Computed values

Calculations on TiCr2S6 (space group C2/m) (+0.75% uniaxial strain along [010]) with rVV10 yield a volume of 18.3 Å³ per atom. With rVV10, we obtain for monoclinic C₁₈H₁₀Cl₂Sb₂ (space group No. 14) a volume of 13.2 Å³ per atom. With PET-OMat-S (machine-learned potential), we obtain for tetragonal Ti₅Ni₄Pt (space group No. 123) a volume of 14.0 Å³ per atom. Calculations on cubic CoAg₇ (space group No. 225) with HSE06 (remark: not the ground state) yield a volume of 17.2 Å³ per atom. Calculations on orthorhombic Sc₂TaCo (space group No. 44) ((010) in-plane biaxial strain of -1%) with HSEsol yield a volume of 17.4 Å³ per atom. Calculations on thortveitite-type scandium pyrosilicate (under 3 GPa) with r2SCAN yield a volume of 11.3 Å³ per atom. In experiments on Sc2Si2O7 (C2/m) at ambient pressure, the volume is 11.47 Å³/atom (diffraction). With SevenNet-0 (machine-learned potential), we obtain for orthorhombic CuGeP₂ (space group No. 25) a volume of 19.2 Å³ per atom. Calculations on tetragonal La₂TiZnAs₂O₂ (space group No. 115) (ε_[100] = +0.75%, uniaxial) with PET-MAD-S 1.6 (machine-learned potential) yield a volume of 19.1 Å³ per atom.